r2SCAN shifted to the HSE06 gap predicts that monoclinic Pd2V2O7 (C2/c) has a refractive index at long wavelengths of 2.23, an electronic permittivity of 4.99, a refractive index at 589 nm of 2.40, a birefringence at long wavelengths of 0.469, a birefringence at 589 nm of 0.571 and an onset of direct absorption at 1 per μm of 2.83 eV. r2SCAN shifted to the HSE06 gap predicts that tetragonal SrMg2Sn2O7 (I4/mmm) has a refractive index at long wavelengths of 1.84, an electronic permittivity of 3.39, a refractive index at 589 nm of 1.87, a birefringence at long wavelengths of 0.002, a birefringence at 589 nm of 0.000 and a Abbe number of 39. r2SCAN shifted to the HSE06 gap gives Mg2HgZnS4 (I-42m) a refractive index at long wavelengths of 2.23, an electronic permittivity of 4.98, a refractive index at 589 nm of 2.36, a birefringence at long wavelengths of 0.042, a birefringence at 589 nm of 0.060 and a Abbe number of 11. r2SCAN+rVV10 shifted to the HSE06 gap predicts that monoclinic C8H10N6O5 (P2_1) has a refractive index at long wavelengths of 1.78, an electronic permittivity of 3.18, a refractive index at 589 nm of 1.86, a birefringence at long wavelengths of 0.125, a birefringence at 589 nm of 0.166 and a Abbe number of 11. r2SCAN shifted to the HSE06 gap gives monoclinic LuTaO4 (P2_1/c) a refractive index at long wavelengths of 2.09, an electronic permittivity of 4.36, a refractive index at 589 nm of 2.13, a birefringence at long wavelengths of 0.064, a birefringence at 589 nm of 0.070 and a Abbe number of 37. When LuTaO4 (M'-type fergusonite, P2/a, P2/c) is measured, the electronic permittivity is 4.18 (ceramic, 300 K, infrared reflectivity fit). r2SCAN shifted to the HSE06 gap predicts that tetragonal ordered Hf0.5Zr0.5O2 (I4_1md) has a refractive index at long wavelengths of 2.13, an electronic permittivity of 4.54, a refractive index at 589 nm of 2.17, a birefringence at long wavelengths of 0.094, a birefringence at 589 nm of 0.102 and a Abbe number of 45. r2SCAN+U shifted to the HSE06 gap predicts that trigonal AgNiCrF6 (P-31c) has a refractive index at long wavelengths of 1.57, an electronic permittivity of 2.46, a refractive index at 589 nm of 1.58, a birefringence at long wavelengths of 0.018, a birefringence at 589 nm of 0.018 and a Abbe number of 46. r2SCAN+rVV10 shifted to the HSE06 gap gives monoclinic Tl4SnS4 (P2_1/c) a refractive index at long wavelengths of 2.82, an electronic permittivity of 7.94, a refractive index at 589 nm of 3.24, a birefringence at long wavelengths of 0.096, a birefringence at 589 nm of 0.159 and an onset of direct absorption at 1 per μm of 2.31 eV. r2SCAN+U+rVV10 shifted to the HSE06 gap gives FrMoCl6 (C2/c) a refractive index at long wavelengths of 2.18, an electronic permittivity of 4.74, a refractive index at 589 nm of 2.78, a birefringence at long wavelengths of 0.065, a birefringence at 589 nm of 0.338 and an onset of direct absorption at 1 per μm of 1.45 eV. r2SCAN shifted to the HSE06 gap predicts that orthorhombic Rb2BeGeO4 (Fddd) has a refractive index at long wavelengths of 1.61, an electronic permittivity of 2.59, a refractive index at 589 nm of 1.62, a birefringence at long wavelengths of 0.063, a birefringence at 589 nm of 0.066 and a Abbe number of 55. r2SCAN+U shifted to the HSE06 gap gives orthorhombic MnCr2NbO8 (Cmmm) a refractive index at long wavelengths of 3.34, an electronic permittivity of 11.1, a refractive index at 589 nm of 2.49, a birefringence at long wavelengths of 1.510, a birefringence at 589 nm of 1.155 and an onset of direct absorption at 1 per μm of 0.97 eV. r2SCAN+rVV10 shifted to the HSE06 gap predicts that monoclinic ordered Na0.5Li0.5TlI2 (P2/m) has a refractive index at long wavelengths of 2.19, an electronic permittivity of 4.80, a refractive index at 589 nm of 2.31, a birefringence at long wavelengths of 0.109, a birefringence at 589 nm of 0.139 and a Abbe number of 14. r2SCAN+U+rVV10 shifted to the HSE06 gap predicts that trigonal KNiRhBr6 (P312) has a refractive index at long wavelengths of 2.04, an electronic permittivity of 4.17, a refractive index at 589 nm of 2.16, a birefringence at long wavelengths of 0.104, a birefringence at 589 nm of 0.150 and a Abbe number of 9.9. r2SCAN shifted to the HSE06 gap gives tetragonal NpO3 (I4/mcm) a refractive index at long wavelengths of 2.07, an electronic permittivity of 4.27, a refractive index at 589 nm of 2.14, a birefringence at long wavelengths of 0.221, a birefringence at 589 nm of 0.264 and a Abbe number of 20. r2SCAN+rVV10 shifted to the HSE06 gap gives monoclinic Tl3CrSb2Se6 (C2/m) a refractive index at long wavelengths of 4.18, an electronic permittivity of 17.5, a refractive index at 589 nm of 5.02, a birefringence at long wavelengths of 0.160, a birefringence at 589 nm of 0.359 and an onset of direct absorption at 1 per μm of 0.95 eV. r2SCAN shifted to the HSE06 gap gives hexagonal SrDySi4N7 (P6_3mc) a refractive index at long wavelengths of 2.12, an electronic permittivity of 4.48, a refractive index at 589 nm of 2.16, a birefringence at long wavelengths of 0.010, a birefringence at 589 nm of 0.013 and a Abbe number of 35. r2SCAN+rVV10 shifted to the HSE06 gap predicts that triclinic C12H12O2S (P1) has a refractive index at long wavelengths of 1.78, an electronic permittivity of 3.17, a refractive index at 589 nm of 1.83, a birefringence at long wavelengths of 0.141, a birefringence at 589 nm of 0.164 and a Abbe number of 19. r2SCAN+U shifted to the HSE06 gap predicts that NaLiFe(PO4)F (Pnma) has a refractive index at long wavelengths of 1.61, an electronic permittivity of 2.59, a refractive index at 589 nm of 1.63, a birefringence at long wavelengths of 0.007, a birefringence at 589 nm of 0.008 and a Abbe number of 59. r2SCAN+rVV10 shifted to the HSE06 gap predicts that trigonal TlCdSbCl6 (P312) has a refractive index at long wavelengths of 2.00, an electronic permittivity of 3.98, a refractive index at 589 nm of 2.08, a birefringence at long wavelengths of 0.007, a birefringence at 589 nm of 0.006 and a Abbe number of 16. r2SCAN shifted to the HSE06 gap gives chalcopyrite NaPN2 (I-42d) a refractive index at long wavelengths of 1.91, an electronic permittivity of 3.65, a refractive index at 589 nm of 1.94, a birefringence at long wavelengths of 0.029, a birefringence at 589 nm of 0.031 and a Abbe number of 47. r2SCAN+U+rVV10 shifted to the HSE06 gap predicts that monoclinic Ba2MnCl6 (P2_1/c) has a refractive index at long wavelengths of 1.77, an electronic permittivity of 3.14, a refractive index at 589 nm of 1.80, a birefringence at long wavelengths of 0.021, a birefringence at 589 nm of 0.022 and a Abbe number of 44. r2SCAN+U shifted to the HSE06 gap predicts that rhombohedral NaSr3FeO6 (R-3c) has a refractive index at long wavelengths of 2.20, an electronic permittivity of 4.82, a refractive index at 589 nm of 2.41, a birefringence at long wavelengths of 0.014, a birefringence at 589 nm of 0.009 and an onset of direct absorption at 1 per μm of 2.74 eV. r2SCAN shifted to the HSE06 gap predicts that triclinic TlSi3BO8 (P-1) has a refractive index at long wavelengths of 1.68, an electronic permittivity of 2.83, a refractive index at 589 nm of 1.70, a birefringence at long wavelengths of 0.018, a birefringence at 589 nm of 0.020 and a Abbe number of 50. r2SCAN shifted to the HSE06 gap gives monoclinic Ga2Ge2O7 (P2_1/c) a refractive index at long wavelengths of 1.77, an electronic permittivity of 3.13, a refractive index at 589 nm of 1.79, a birefringence at long wavelengths of 0.022, a birefringence at 589 nm of 0.023 and a Abbe number of 47. r2SCAN+rVV10 shifted to the HSE06 gap predicts that orthorhombic BaSrMgAsP (Cmc2_1) has a refractive index at long wavelengths of 2.78, an electronic permittivity of 7.71, a refractive index at 589 nm of 3.39, a birefringence at long wavelengths of 0.056, a birefringence at 589 nm of 0.081 and an onset of direct absorption at 1 per μm of 2.02 eV. r2SCAN+rVV10 shifted to the HSE06 gap predicts that trigonal ordered Cs0.5Rb0.5ZnAs (P-3m1) has a refractive index at long wavelengths of 2.82, an electronic permittivity of 7.93, a refractive index at 589 nm of 3.15, a birefringence at long wavelengths of 0.811, a birefringence at 589 nm of 1.030 and an onset of direct absorption at 1 per μm of 1.14 eV. r2SCAN shifted to the HSE06 gap gives orthorhombic ordered K0.5Li0.5YO2 (Cmcm) a refractive index at long wavelengths of 1.82, an electronic permittivity of 3.30, a refractive index at 589 nm of 1.84, a birefringence at long wavelengths of 0.029, a birefringence at 589 nm of 0.031 and a Abbe number of 44. r2SCAN shifted to the HSE06 gap predicts that cubic LiGdAuAl (F-43m) has a refractive index at long wavelengths of 4.75, an electronic permittivity of 22.5, a refractive index at 589 nm of 4.11, an onset of direct absorption at 1 per μm of 0.93 eV, a calculated onset above band gap of 0.50 eV and an onset of direct absorption at 10 per μm of 1.24 eV. r2SCAN+U shifted to the HSE06 gap predicts that monoclinic Ag3CoF6 (P2_1/c) has a refractive index at long wavelengths of 1.85, an electronic permittivity of 3.43, a refractive index at 589 nm of 2.01, a birefringence at long wavelengths of 0.092, a birefringence at 589 nm of 0.138 and an onset of direct absorption at 1 per μm of 2.56 eV. r2SCAN shifted to the HSE06 gap predicts that trigonal MgHfTeO6 (P-31c) has a refractive index at long wavelengths of 1.90, an electronic permittivity of 3.60, a refractive index at 589 nm of 1.93, a birefringence at long wavelengths of 0.122, a birefringence at 589 nm of 0.130 and a Abbe number of 43. r2SCAN+rVV10 shifted to the HSE06 gap gives triclinic C10H3Br2Cl2IN2 (P1) a refractive index at long wavelengths of 1.89, an electronic permittivity of 3.59, a refractive index at 589 nm of 1.96, a birefringence at long wavelengths of 0.139, a birefringence at 589 nm of 0.156 and a Abbe number of 20. r2SCAN+U+rVV10 shifted to the HSE06 gap predicts that tetragonal Tl3Mn2Cl2F5 (I4/mmm) has a refractive index at long wavelengths of 1.95, an electronic permittivity of 3.80, a refractive index at 589 nm of 2.00, a birefringence at long wavelengths of 0.040, a birefringence at 589 nm of 0.049 and a Abbe number of 24.